Computed values

- InGaAl2O6 in R3: GGA-PBE volume per atom 10.1 A^3/atom
- Ca2SnO4 in Pbam: MACE-MPA-0 (machine-learned potential) volume per atom 13.5 A^3/atom; vs observed: volume 13.02 Å³/atom (diffraction)
- cubic Li3Bi in Fm-3m, neutral Bi vacancy, 32-atom cell, Li-rich: MACE-MPA-0+D3(BJ) (machine-learned potential) formation enthalpy 0.87 eV
- LiLaVO4 in P4/nmm, (100) surface, 7.6 Å film: r²SCAN vacuum work function 3.25 eV
- Au2Ge in I41/amd: r²SCAN+SOC volume per atom 19.5 A^3/atom
- dreyerite (BiVO4), (110)-oriented surface, 7.8 Å thick film: HSE ionization potential (IP) 8.44 eV
- In2NAs in R3m, Cd substitutional on In (3-fold site), doped with 25% cadmium, biaxially strained by -2% in the ordered crystal's own (0001) plane: GGA-PBE cell length a 3.847 Å, lattice parameter c 20.67 Å, average nearest-neighbor distance at the 3-coordinate dopant site 2.288 Å, ΔV_atom/V_atom 1.982 %
- FePd in R-3m, (11-20)-oriented surface, 4.0 Å thick film: GGA-PBE DOS within ~0.2 eV of EF 0.926 states/eV per atom, electron spin polarization in an energy window around EF -66.31 %, largest on-site spin moment 2.956 μB
- AuTlSe2 in I-4m2, (100)-oriented surface, 9.1 Å thick film: r²SCAN (remark: doubtful: the cells may differ in a second way, such as a distortion that only some of them made, so their differences needn't come from the stated change) vacuum work function 4.71 eV
- Ba2FeTaO6 in P4/mmm: LAK (remark: doubtful: it includes the strain energy of another functional's geometry) formation energy -2.93 eV/atom
- RuIrCo in P3m1, (11-20)-oriented surface, 5.3 Å thick film: LDA vacuum work function 5.05 eV
- Li2PtH4 in I4/mmm: PW91 (remark: doubtful) reciprocal of the direction-averaged inverse hole effective mass 1.244 mₑ
- LuNi4P2 in P42/mnm, (001)-oriented surface, 8.9 Å thick film: MACE-MPA-0 (machine-learned potential) surface energy 1.81 J/m^2
- WSiC2 in R3m, neutral Si vacancy, 28-atom cell: GGA-PBE DOS within ~0.4 eV of EF 0.369 states/eV per atom
- NbW2MoS8 in P-6m2, neutral S monovacancy (site 3 of 4), relative to the pure elements, supercell of 36 atoms: PBE+D3(BJ) formation enthalpy 3.54 eV
- ZrN in Cmcm, C substitutional on N, doped with 6.25% carbon and biaxially strained by -1.5% in the (11-20) plane: GGA-PBEsol DOS within ~0.4 eV of EF 0.249 states/eV per atom